ZnGeO3 (Pnma), Pt substituting for Ge, 1 in 8; PET-OMAD-S+D3(BJ) (machine-learned potential); substitution energy: 4.11 eV
Zn<sub>6</sub>AuPt<sub>2</sub> (C2/m); HSE06; density of states within about 0.2 eV of the Fermi level: 0.210 states/eV per atom
Zn<sub>6</sub>TiMg (P4/mmm); HSE06 (remark: doubtful: it relaxed to a cell whose proportions differ from the given one's by over 8%); density of states within about 0.4 eV of the Fermi level: 0.341 states/eV per atom
SnRhZr<sub>6</sub> (Pm-3); r2SCAN; density of states within about 0.4 eV of the Fermi level: 1.086 states/eV per atom
tugtupite (AlBeNa<sub>4</sub>Si<sub>4</sub>O<sub>12</sub>Cl), Cd<sub>Na</sub>, 1 in 8; r2SCAN; net spin moment of the cell: 1 μB; largest spin moment on one atom: 0.246 μB
Ga<sub>2</sub>Rh<sub>2</sub>Ge (P-3m1); MACE-MPA-0 (machine-learned potential); elastic constant C44: 49.62 GPa; Poisson's ratio (Hill average): 0.349; longitudinal speed of sound in a polycrystal: 4.875 km/s; transverse speed of sound in a polycrystal: 2.348 km/s; elastic Debye temperature: 311.4 K
ZnO (I4/m), (110) surface, 11.6 Å film; HSE06; surface energy: 0.50 J/m²
CuGe<sub>2</sub>As<sub>3</sub> (010) surface (Cc), 17.8 Å film; vdW-DF2 (remark: doubtful: it includes the strain energy of another functional's geometry); surface energy: 0.63 J/m²
Ni<sub>4</sub>YSb<sub>2</sub> (100) surface (P4<sub>2</sub>/mnm), 11.1 Å film; PBEsol (remark: doubtful: the cells may differ in a second way, such as a distortion that only some of them made, so their differences needn't come from the stated change); density of states within about 0.2 eV of the Fermi level: 0.949 states/eV per atom
Ga<sub>3</sub>Rh (P4<sub>2</sub>/mnm); HSE06; theoretical band gap: 0.00 eV
SnBeSb<sub>2</sub> (I-42d); WC (remark: doubtful: it includes the strain energy of another functional's geometry); formation energy: 0.02 eV per atom
NaCl-type potassium iodide; PET-OMAD-S (machine-learned potential); volume: 43.0 Å³ per atom; vs experimental value: volume 44.09 Å³/atom (diffraction)
SrPt4As6 (C2/c); r2SCAN+D3(BJ); theoretical widest gap near the Fermi level: 0.278 eV; theoretical gap between filled and empty levels: 0.278 eV
K3F2Br (Immm), (100) surface, 10.7 Å film; LDA; ionization energy: 5.09 eV
Cd<sub>2</sub>CaCs<sub>2</sub>S<sub>4</sub> (010) surface (C2/m), 4.2 Å film; HSE06; theoretical band gap: 2.75 eV
Ba<sub>4</sub>Te<sub>3</sub>SeS<sub>4</sub> (Cm); r2SCAN+D3(BJ); density: 4.838 g/cm³; mean distance to the nearest neighbour: 2.697 Å; lattice constant a: 8.912 Å; lattice constant b: 8.839 Å; lattice constant c: 10.36 Å; β of the conventional cell: 106.6 °
Al<sub>4</sub>CuAgNi (Pm); SevenNet-0 (machine-learned potential); bulk modulus: 108 GPa
ZnIrMnTi (F-43m); r2SCAN+rVV10; volume: 14.2 Å³ per atom
SbS<sub>2</sub>, atomically thin sheet; BLYP+D3; ionization energy: 4.38 eV
Cu<sub>3</sub>Ca<sub>2</sub>O<sub>5</sub> (Cmmm); HSE06 (remark: doubtful: it includes the strain energy of another functional's geometry); formation energy: -1.45 eV per atom
IrLi<sub>2</sub>Si<sub>3</sub> (10-10) surface (P6<sub>3</sub>/mmc), 4.3 Å film; r2SCAN; mean distance to the nearest neighbour: 2.537 Å; distance between the film's outermost nuclei: 3.311 Å; shortest distance between two atoms: 2.400 Å
Pt<sub>5</sub>Ti, film with its surfaces parallel to the (100) planes, about 10 Å thick, with Cu for the outermost Pt; PBEsol; work function: 4.11 eV
GaMnMg<sub>2</sub>N<sub>4</sub> (110) surface (Pmn2<sub>1</sub>), 8.5 Å film; MS1; ionization energy: 3.90 eV
Al<sub>4</sub>Ga<sub>3</sub>N<sub>3</sub>As<sub>4</sub> (Imm2); PBEsol; density of states within about 0.4 eV of the Fermi level: 0.138 states/eV per atom; shear modulus (Hill average): 47.11 GPa; Young's modulus (Hill average): 122.5 GPa; Poisson's ratio (Hill average): 0.299; Vickers hardness (empirical estimate): 7.114 GPa